Co2GeO4 (Fd-3m): theory against experiment

Lattice constant a. Calculations give 8.273 Å with r2SCAN meta-GGA. In the lab it is 8.317 Å (spinel) and 8.318 Å (spinel, normal spinel).

Bulk modulus. Calculations give 196 GPa with r2SCAN+U. Measurements give 192 GPa.

Band gap. Calculations give 0.00 eV with DFT (PBEsol), 0.56 eV with r2SCAN meta-GGA, 3.10 eV with HSE06 hybrid DFT, 0.00 eV with DFT (PBE), 2.32 eV with r2SCAN+U, 0.00 eV with WC and 2.30 eV with r2SCAN+U+rVV10. Experiment gives 3.16 eV (optical gap, at an unstated temperature, by diffuse reflectance spectroscopy).